First-principles data

Crystal & Symmetry & Theory & Result & expt. \\
\hline
WC-type MoN & P-6m2, hexagonal & DFT (PBEsol) & single-crystal elastic constant C33 782.0 GPa; single-crystal elastic constant C44 131.0 GPa; Voigt-Reuss-Hill Poisson ratio ν$_{VRH}$ 0.290; longitudinal wave speed c$_{L}$ in a polycrystal 8.240 km/s; polycrystalline shear wave velocity 4.479 km/s; Debye temperature derived from elastic moduli 692.4 K & - \\
CaAl$_{2}$Cu$_{4}$ & I4/mmm, tetragonal & DFT (PBEsol) & single-crystal elastic constant C33 207.4 GPa; single-crystal elastic constant C44 42.82 GPa; Voigt-Reuss-Hill Poisson ratio ν$_{VRH}$ 0.293; longitudinal wave speed c$_{L}$ in a polycrystal 5.470 km/s; polycrystalline shear wave velocity 2.960 km/s; Debye temperature derived from elastic moduli 401.6 K & - \\
Cu2CdCl4 & P-42m & GFN1-xTB (tight binding) & single-crystal elastic constant C33 33.50 GPa; single-crystal elastic constant C44 8.82 GPa; Voigt-Reuss-Hill Poisson ratio ν$_{VRH}$ 0.363; longitudinal wave speed c$_{L}$ in a polycrystal 2.796 km/s; polycrystalline shear wave velocity 1.296 km/s; Debye temperature derived from elastic moduli 150.8 K & - \\
In$_{3}$TiRh$_{4}$ & P4/mmm, tetragonal & HSE06 hybrid DFT & single-crystal elastic constant C33 229.7 GPa; single-crystal elastic constant C44 83.31 GPa; Voigt-Reuss-Hill Poisson ratio ν$_{VRH}$ 0.327; longitudinal wave speed c$_{L}$ in a polycrystal 5.144 km/s; polycrystalline shear wave velocity 2.611 km/s; Debye temperature derived from elastic moduli 346.6 K & - \\
La3RuZn2 & P4/mmm & DFT (PBEsol) & single-crystal elastic constant C33 77.29 GPa; single-crystal elastic constant C44 13.90 GPa; Voigt-Reuss-Hill Poisson ratio ν$_{VRH}$ 0.390; longitudinal wave speed c$_{L}$ in a polycrystal 3.292 km/s; polycrystalline shear wave velocity 1.398 km/s; Debye temperature derived from elastic moduli 163.1 K & - \\
CsRbTe & P4/nmm & DFT (PBEsol) & single-crystal elastic constant C33 19.49 GPa; single-crystal elastic constant C44 4.50 GPa; Voigt-Reuss-Hill Poisson ratio ν$_{VRH}$ 0.319; longitudinal wave speed c$_{L}$ in a polycrystal 2.277 km/s; polycrystalline shear wave velocity 1.174 km/s; Debye temperature derived from elastic moduli 104.0 K & - \\
Hf$_{2}$N$_{2}$O & I4/mmm, tetragonal & r2SCAN meta-GGA & single-crystal elastic constant C33 288.0 GPa; single-crystal elastic constant C44 22.89 GPa; Voigt-Reuss-Hill Poisson ratio ν$_{VRH}$ 0.377; longitudinal wave speed c$_{L}$ in a polycrystal 5.503 km/s; polycrystalline shear wave velocity 2.443 km/s; Debye temperature derived from elastic moduli 318.3 K & - \\
TaTi$_{2}$Al$_{4}$ & I4/mmm, tetragonal & DFT (PBEsol) & single-crystal elastic constant C33 202.9 GPa; single-crystal elastic constant C44 80.30 GPa; Voigt-Reuss-Hill Poisson ratio ν$_{VRH}$ 0.247; longitudinal wave speed c$_{L}$ in a polycrystal 6.423 km/s; polycrystalline shear wave velocity 3.724 km/s; Debye temperature derived from elastic moduli 488.4 K & - \\
ZrTaV$_{2}$Ge$_{2}$ & P4mm, tetragonal & DFT (PBEsol) & single-crystal elastic constant C33 351.9 GPa; single-crystal elastic constant C44 84.95 GPa; Voigt-Reuss-Hill Poisson ratio ν$_{VRH}$ 0.339 & - \\
MgHgSi$_{2}$P$_{4}$ & I-4, tetragonal & DFT (PBEsol) & single-crystal elastic constant C33 102.3 GPa; single-crystal elastic constant C44 50.22 GPa; Voigt-Reuss-Hill Poisson ratio ν$_{VRH}$ 0.301; longitudinal wave speed c$_{L}$ in a polycrystal 5.683 km/s; polycrystalline shear wave velocity 3.034 km/s; Debye temperature derived from elastic moduli 366.9 K & - \\
CaMgGa2Al & I-4m2 & DFT (PBEsol) & single-crystal elastic constant C33 132.5 GPa; single-crystal elastic constant C44 46.14 GPa; ħω_p (directional average) 4.655 eV; free-carrier plasma energy in the ab plane 5.130 eV; Drude ħω_p (c-axis component) 3.514 eV; direction-averaged resistivity scaling figure of merit (ρ$_{0λ}$) 19.74 10⁻¹⁶ Ω m² & - \\
Ca2GeTe3 & P-3m1 & DFT (PBEsol) & single-crystal elastic constant C33 72.95 GPa; single-crystal elastic constant C44 39.48 GPa; Voigt-Reuss-Hill Poisson ratio ν$_{VRH}$ 0.241; longitudinal wave speed c$_{L}$ in a polycrystal 4.045 km/s; polycrystalline shear wave velocity 2.362 km/s; Debye temperature derived from elastic moduli 252.3 K & - \\
Y$_{2}$SbO$_{2}$ & I4/mmm, tetragonal & DFT (PBEsol) & single-crystal elastic constant C33 125.0 GPa; single-crystal elastic constant C44 24.81 GPa; Voigt-Reuss-Hill Poisson ratio ν$_{VRH}$ 0.291; longitudinal wave speed c$_{L}$ in a polycrystal 4.765 km/s; polycrystalline shear wave velocity 2.589 km/s; Debye temperature derived from elastic moduli 321.9 K & - \\
Y$_{2}$Pt$_{3}$AuAl$_{2}$ & P3m1, trigonal & DFT (PBEsol) & single-crystal elastic constant C33 187.9 GPa; single-crystal elastic constant C44 54.58 GPa; Voigt-Reuss-Hill Poisson ratio ν$_{VRH}$ 0.341; longitudinal wave speed c$_{L}$ in a polycrystal 4.199 km/s; polycrystalline shear wave velocity 2.061 km/s; Debye temperature derived from elastic moduli 260.2 K & - \\
MgZrSb & P4/nmm, tetragonal & HSE06 hybrid DFT & single-crystal elastic constant C33 166.6 GPa; single-crystal elastic constant C44 39.24 GPa; Voigt-Reuss-Hill Poisson ratio ν$_{VRH}$ 0.256; longitudinal wave speed c$_{L}$ in a polycrystal 4.871 km/s; polycrystalline shear wave velocity 2.789 km/s; Debye temperature derived from elastic moduli 324.0 K & - \\
MgLaPt$_{2}$P$_{2}$ & P-3m1, trigonal & HSEsol & single-crystal elastic constant C33 129.8 GPa; single-crystal elastic constant C44 25.73 GPa; Voigt-Reuss-Hill Poisson ratio ν$_{VRH}$ 0.366; longitudinal wave speed c$_{L}$ in a polycrystal 4.248 km/s; polycrystalline shear wave velocity 1.952 km/s; Debye temperature derived from elastic moduli 248.8 K & - \\
Nb4CuSn & I422 & HISS & single-crystal elastic constant C33 335.1 GPa; single-crystal elastic constant C44 123.7 GPa; Voigt-Reuss-Hill Poisson ratio ν$_{VRH}$ 0.275; longitudinal wave speed c$_{L}$ in a polycrystal 6.078 km/s; polycrystalline shear wave velocity 3.384 km/s; Debye temperature derived from elastic moduli 431.3 K & - \\
NaGaGeS$_{4}$ & I-4, tetragonal & DFT (PBEsol) & single-crystal elastic constant C33 27.35 GPa; single-crystal elastic constant C44 14.43 GPa; Voigt-Reuss-Hill Poisson ratio ν$_{VRH}$ 0.312; longitudinal wave speed c$_{L}$ in a polycrystal 3.648 km/s; polycrystalline shear wave velocity 1.909 km/s; Debye temperature derived from elastic moduli 220.9 K & - \\
TiNb$_{4}$CN$_{4}$ & P3m1, trigonal & DFT (PBEsol) & single-crystal elastic constant C33 799.8 GPa; single-crystal elastic constant C44 152.6 GPa; Voigt-Reuss-Hill Poisson ratio ν$_{VRH}$ 0.250; longitudinal wave speed c$_{L}$ in a polycrystal 8.556 km/s; polycrystalline shear wave velocity 4.938 km/s; Debye temperature derived from elastic moduli 744.0 K & TiNb4CN4 (alloy, Fm-3m): Poisson's ratio 0.24 (sound velocity) \\
SrPdSi$_{3}$ & I4mm, tetragonal & HSE06 hybrid DFT & single-crystal elastic constant C33 151.0 GPa; single-crystal elastic constant C44 60.89 GPa; Voigt-Reuss-Hill Poisson ratio ν$_{VRH}$ 0.282; longitudinal wave speed c$_{L}$ in a polycrystal 5.616 km/s; polycrystalline shear wave velocity 3.093 km/s; Debye temperature derived from elastic moduli 388.2 K & Debye temperature 359 K (polycrystal, calorimetric, low-temperature heat capacity) \\
Au2Ag3 & R-3m & DFT (PBEsol) & single-crystal elastic constant C33 207.9 GPa; single-crystal elastic constant C44 27.46 GPa; Voigt-Reuss-Hill Poisson ratio ν$_{VRH}$ 0.390; longitudinal wave speed c$_{L}$ in a polycrystal 3.630 km/s; polycrystalline shear wave velocity 1.540 km/s; Debye temperature derived from elastic moduli 202.6 K & - \\
TaTiSiC$_{3}$ & P3m1, trigonal & HSE06 hybrid DFT & single-crystal elastic constant C33 379.4 GPa; single-crystal elastic constant C44 37.55 GPa; Voigt-Reuss-Hill Poisson ratio ν$_{VRH}$ 0.341; longitudinal wave speed c$_{L}$ in a polycrystal 6.794 km/s; polycrystalline shear wave velocity 3.341 km/s; Debye temperature derived from elastic moduli 481.4 K & - \\
CaLaZnCu & P3m1, trigonal & DFT (PBEsol) & single-crystal elastic constant C33 125.4 GPa; single-crystal elastic constant C44 17.26 GPa; ħω_p (directional average) 2.474 eV; Drude ħω_p (c-axis component) 3.115 eV; direction-averaged resistivity scaling figure of merit (ρ$_{0λ}$) 29.20 10⁻¹⁶ Ω m²; ρλ perpendicular to the c-axis 34.94 10⁻¹⁶ Ω m² & - \\
ScW$_{2}$Al$_{4}$ & I4/mmm, tetragonal & DFT (PBEsol) & single-crystal elastic constant C33 365.2 GPa; single-crystal elastic constant C44 76.45 GPa; Voigt-Reuss-Hill Poisson ratio ν$_{VRH}$ 0.242; longitudinal wave speed c$_{L}$ in a polycrystal 6.099 km/s; polycrystalline shear wave velocity 3.559 km/s; Debye temperature derived from elastic moduli 463.2 K & - \\